DFT results

formula; symmetry; theory; remark; result; measured
thallium lead iodide (TlPbI3); Cmcm; MS2; -; "lattice constant a 4.616 Å; lattice constant b 15.099 Å; lattice constant c 11.809 Å"; a = 4.625, b = 14.885, c = 11.857 Å (diffraction, on the paper's own axes)
orthorhombic SiS2; Ibam; r2SCAN+D4; -; computed least direct gap 3.51 eV; -
manganese bismuth telluride (Bi2MnTe4); R-3m; r2SCAN+D4; in its own antiferromagnetic order; magnetic moment 0.00 μB per atom; -
CaCl2-type CaBr2; Pnnm; HSE06; -; computed band gap 5.85 eV; -